DFT results

## LaBiSe3 [Pnma]
HSE06 hybrid DFT results
computed Eg^dir: 1.74 eV
computed E_gap with SO coupling: 1.12 eV

## Mg16Cr7N24S [Pm]
r2SCAN meta-GGA results
remark: the magnetic order is undecided
magnetic moment per atom: 0.17 μ_B/atom

## Zn3BeSe4 [I-42m]
r²SCAN+rVV10 results
magnetic moment per atom: 0.00 μ_B/atom

## Ag2O3 [Fdd2]
HSE06 hybrid DFT results
V/N: 12.7 Å³ per atom
expt.: volume = 12.36 Å³/atom (diffraction)

## CoSbS [P213]
r²SCAN+rVV10 results
theoretical density: 7.21 g/cc
E_coh per atom: 4.01 eV per atom
expt.: density = 7.08 g/cm³ (ullmannite type, high-pressure modification, 298 K, X-ray density)

## ordered Mg0.9375Zn0.0625S [Im-3m]
r²SCANh results
theoretical density: 2.80 g/cc
energy relative to competing phases: 23 meV atom⁻¹

## Zn2SnSiAs4 [I-4]
HSEsol results
computed band-gap energy: 1.44 eV

## Pt2Cd [Fd-3m], (311) surface plane
r²SCAN+rVV10 results
work function: 4.90 eV

## DyTiO3Cl [C2/m]
HSE06 hybrid DFT results
remark: 4f levels left out
computed Eg^dir: 4.95 eV
computed E_gap with SO coupling: 4.91 eV

## ScTi3N4 [Cmmm], (201) surface plane
RPA, on RPBE's structures results
ΔE_ads of CO at the RPA level: -0.36 eV

## PbZrO3 [I4/m]
HSE06 hybrid DFT results
computed Eg^dir: 3.46 eV
computed E_gap with SO coupling: 3.31 eV
theoretical density: 6.56 g/cc
energy relative to competing phases: 83 meV atom⁻¹
expt.: PbZrO3 (Pbam): density = 8.3 g/cm³

## ScInS3 [Fddd]
r²SCAN+rVV10 results
ionisation energy of a hydrogen-like donor: 31.2 meV
donor Bohr radius: 10.4 angstrom
static relative permittivity εr screening a point charge: 21.0

## Ag2SiO3 [P2_12_12_1]
G0W0 with spin-orbit coupling results
computed band-gap energy: 2.34 eV

## PbSi53 [F-43m]
HSE06 hybrid DFT results
V/N: 20.4 Å³ per atom

## Cu2ZnSiSe2S2 [Pc]
HSE06 hybrid DFT results
ΔEf: -0.62 eV per atom

## cubic Laves phase Au2Bi
r²SCAN+rVV10 results
ΔEf: 0.01 eV per atom

## zinc-blende ZnPo
r2SCAN meta-GGA results
(001) surface energy (lowest-energy termination): 0.322 J/m2

## RhSn7O16 [R-3]
r²SCANh results
magnetic moment per atom: 0.00 μ_B/atom

## K2Sb4S7 [C2/c]
r2SCAN meta-GGA results
magnetic moment per atom: 0.00 μ_B/atom

## ZrCu2Cd [Fm-3m], (331) surface
r2SCAN meta-GGA results
work function: 4.23 eV

## Ni2V4O9 [Cc]
HSE06 hybrid DFT results
ΔEf: -2.34 eV per atom

## CrAu4 [I4/m]
r2SCAN meta-GGA results
largest atom-resolved magnetic moment: 3.79 μ_B
spontaneous magnetization: 0.00 T
magnitude of the spin polarisation P at the Fermi energy: 0.00 %
E(lowest non-FM order) − E(FM): -97 meV per magnetic atom
expt.: ordered moment = 3.2 μB (Au4X structure, for Cr, literature magnetic measurement)

## PrGeSi [Imma], (001) surface plane
r2SCAN meta-GGA results
r2SCAN molecular adsorption energy of H2: -0.13 eV

## Hf5Al3 [P6_3/mcm]
r²SCAN+rVV10 results
theoretical density: 10.13 g/cc
energy relative to competing phases: 54 meV atom⁻¹
E_coh per atom: 5.92 eV per atom
total DOS at the Fermi energy: 0.79 per eV per atom